Computed values

Task: estimate the PET-OMat-S (machine-learned potential) result for hexagonal ZrBi in P63/mmc (remark: without LO-TO splitting).
Answer: highest optical phonon frequency at Γ 178 cm⁻¹

Task: estimate the MACE-MPA-0 (machine-learned potential) result for hexagonal MnZnSe2 in P-6m2 (remark: without LO-TO splitting).
Answer: highest optical phonon frequency at Γ 204 cm⁻¹

As measured, ZnS (F-43m) has a highest zone-centre phonon of 278 cm⁻¹ (at 16 K, by Raman scattering).
Task: estimate the DFT (LDA) result for zinc blende ZnS in F-43m (remark: without LO-TO splitting).
Answer: highest optical phonon frequency at Γ 292 cm⁻¹

Q: What does DFT-PBEsol give for CsRbF2 in P4/mmm (remark: without LO-TO splitting)?
A: The highest optical phonon frequency at Γ is 172 cm⁻¹.